Within rMS-RPBEl, Ti2SSeTe2 (P3m1) is found to have a calculated band gap of 0.00 eV.

Within DFT-HSE06, FrCsAgGaF6 (F-43m) is found to have a calculated band gap of 4.84 eV.

Within evGW@r2SCAN, TiRhAs (F-43m) (+2% uniaxial strain along [111], other dimensions held) is found to have a calculated band gap of 1.31 eV.

Within HISS+SOC, Cd2PtAg (P4/mmm) (on the lattice of Mg2PtAg) is found to have a calculated band gap of 0.00 eV.

Within r2SCAN0, SbS (P-3m1) (+1.5% shear strain between [11-20] and [0001]) is found to have a calculated band gap of 0.00 eV.

Ba2ZrSnO6 (P4/mmm) was studied in MS0, where its calculated band gap equals 2.78 eV. In experiments on BaZr0.5Sn0.5O3 (alloy, Pm-3m), the band gap is 4.2 eV (UV-vis diffuse reflectance at room temperature).

SiC2N4 (Pn-3m) (at 4 GPa) was studied in TPSSh, where its calculated band gap equals 5.32 eV.

TiPtO4 (I4_1md) was studied in DFT (LDA), where its calculated band gap equals 0.53 eV.

Al3BN2P2 (P-4m2) (+1.6% biaxial strain in the (001) plane) was studied in DFT-HSE06, where its calculated band gap equals 1.35 eV.

BaSrBr2I2 (Imma) was studied in B3LYP, where its calculated band gap equals 5.11 eV.

In2Al4P3As3 (P3m1) (+2% biaxial strain in the (0001) plane) was studied in DFT (LDA) (remark: doubtful: the result may owe much to the strain of another method's geometry), where its calculated band gap equals 0.70 eV.

Hf2NbC2N (I4mm) (on the lattice of Hf2ZrC2N) was studied in DFT-HSE06, where its calculated band gap equals 0.00 eV.

AgHg2GaS4 (I-42m) was studied in MS1, where its calculated band gap equals 0.40 eV.

Within evGW0@r2SCAN, Cd2Mg3ZnTe6 (P1) is found to have a calculated band gap of 2.86 eV.

CaAl2Ga4 (I4/mmm) (on the lattice of CaMg2Ga4) was studied in BEEF-vdW, where its calculated band gap equals 0.00 eV.

Within DFT-PBEsol, CaNi2Ge2 (I4/mmm) is found to have a calculated band gap of 0.00 eV.